Calculated properties

crystal & space group & case & functional & V/N [Å³/atom] & observed \\
\hline
Co$_{2}$Pt & Cmcm & - & PBEsol & 12.1 & - \\
Al$_{3}$InBN$_{5}$ & R3m & - & r2SCAN & 10.5 & - \\
Ga$_{2}$In$_{2}$N$_{3}$As & Pmm2 & - & HSE03 & 15.9 & - \\
AlCu$_{2}$Zr & P6$_{3}$/mmc & - & r2SCAN & 15.3 & - \\
NbCuO$_{3}$ & C2/m & ε$_{biax}$ = +1.5% in the (100) plane & PET-MAD-S 1.6 (machine-learned potential) & 14.0 & unstrained NbCuO3 (C2/m): volume 13.54 Å³/atom (diffraction) \\
Cd4SeTe3 & P4/mmm & - & SevenNet-0 (machine-learned potential) & 27.8 & - \\
rock-salt YP & Fm-3m & - & vdW-DF3-opt1 & 22.2 & volume 22.57 Å³/atom (diffraction) \\
TaS$_{2}$IBr & P-1 & - & rev-vdW-DF2 & 26.6 & - \\
Y3CoZn2 & P4/mmm & - & HSE06 & 22.3 & - \\
LaAuS2 & R-3m & - & vdW-DF3-opt2 & 30.8 & - \\
Sc$_{3}$As$_{2}$S & Immm & - & MS-B86bl & 19.9 & - \\
AlGaB$_{3}$N$_{5}$ & R3m & - & r2SCAN & 7.9 & - \\